According to r²SCAN, Al3O3N (space group R-3m) has a calculated smallest valence-to-conduction band separation at the same k-point of 5.01 eV.
At the HSE06+D3 level, MgSb4Te7 (space group #164) shows a calculated smallest valence-to-conduction band separation at the same k-point of 0.36 eV, a ρ of 6.59 g/cm3 and an energy relative to competing phases of 8 meV/atom.
According to r²SCANh, BaTi6O13 (barium hexatitanate) (space group #12) has a calculated smallest valence-to-conduction band separation at the same k-point of 4.26 eV, a calculated Eg (with SOC) of 4.17 eV, a ρ of 4.05 g/cm3 and an energy relative to competing phases of 52 meV/atom.
At the r²SCANh level, SrZrSe3 (space group Pnma) shows a calculated smallest valence-to-conduction band separation at the same k-point of 0.96 eV, a ρ of 5.28 g/cm3 and an energy relative to competing phases of 13 meV/atom.
According to r²SCANh, Hf2TiO6 (space group P42/mnm) has a calculated smallest valence-to-conduction band separation at the same k-point of 4.05 eV, a calculated Eg (with SOC) of 4.01 eV, a ρ of 7.87 g/cm3 and an energy relative to competing phases of 51 meV/atom.
At the HSE06 level, Tb3In5S12 (space group #11) (remark: 4f levels left out) shows a calculated smallest valence-to-conduction band separation at the same k-point of 2.52 eV and a calculated Eg (with SOC) of 2.41 eV.
According to HSE06, phenacite (beryllium silicate) has a calculated smallest valence-to-conduction band separation at the same k-point of 7.95 eV. Measurements on Be2SiO4 (R-3) find a band gap of 8.5 eV (single crystal, 300 K, estimate from VUV reflection and luminescence excitation spectra).
According to HSE06, Lu2(CN2)3 (lutetium carbodiimide) (space group #167) has a calculated smallest valence-to-conduction band separation at the same k-point of 5.53 eV, a calculated Eg (with SOC) of 5.42 eV, a ρ of 4.60 g/cm3 and an energy relative to competing phases of -133 meV/atom.
At the HSE06 level, Cd3Zn2TeSe4 (space group #44) shows a calculated smallest valence-to-conduction band separation at the same k-point of 1.28 eV.
According to HSE06, Ba5Ta4O15 (space group #164) has a calculated smallest valence-to-conduction band separation at the same k-point of 4.67 eV, a ρ of 7.96 g/cm3 and an energy relative to competing phases of -17 meV/atom.
At the HSE06 level, PmS2 (space group #14) (remark: 4f levels left out) shows a calculated smallest valence-to-conduction band separation at the same k-point of 1.75 eV.
According to HSE06, CaNb2O6 (calcium metaniobate) (space group #63) has a calculated smallest valence-to-conduction band separation at the same k-point of 3.33 eV, a ρ of 4.61 g/cm3 and an energy relative to competing phases of 80 meV/atom. In the lab, CaNb2O6 (orthorhombic, Pbcn) shows a density of 4.7 g/cm³ (single crystal, directly measured, not X-ray, direct density measurement).
According to HSE06, ZnPt3O6 (space group #65) has a calculated smallest valence-to-conduction band separation at the same k-point of 1.29 eV.
According to r²SCAN+rVV10, LaSe2 (space group Immm) has a calculated smallest valence-to-conduction band separation at the same k-point of 1.57 eV.
At the HSE06 level, SbPS4 (space group P-1) shows a calculated smallest valence-to-conduction band separation at the same k-point of 2.75 eV.
At the r²SCAN level, MnMoN2 (space group #57) shows a calculated smallest valence-to-conduction band separation at the same k-point of 0.66 eV.
At the HSE06 level, Ag2MgGeTe4 (space group I-4) shows a calculated smallest valence-to-conduction band separation at the same k-point of 1.12 eV.
According to HSE06, rhombohedral PrZnPO (remark: 4f levels left out) has a calculated smallest valence-to-conduction band separation at the same k-point of 2.01 eV and a calculated Eg (with SOC) of 1.98 eV.
According to HSE06, Mg4Te3Se (space group #31) has a calculated smallest valence-to-conduction band separation at the same k-point of 3.33 eV.
At the HSE06 level, Cs2TaCl4F2 (space group #12) shows a calculated smallest valence-to-conduction band separation at the same k-point of 2.49 eV.
According to HSE06, olivine-type Ca2SiSe4 has a calculated smallest valence-to-conduction band separation at the same k-point of 3.46 eV and a calculated Eg (with SOC) of 3.43 eV.
At the r²SCAN0 level, La4Zn3O9 (space group #62) shows a calculated smallest valence-to-conduction band separation at the same k-point of 4.47 eV, a ρ of 6.78 g/cm3 and an energy relative to competing phases of 54 meV/atom.
At the HSE06 level, BaZn7O8 (space group #156) shows a calculated smallest valence-to-conduction band separation at the same k-point of 2.63 eV, a calculated Eg (with SOC) of 2.50 eV, a ρ of 5.68 g/cm3 and an energy relative to competing phases of 103 meV/atom.
At the HSE06 level, B3 magnesium sulfide shows a calculated smallest valence-to-conduction band separation at the same k-point of 4.57 eV.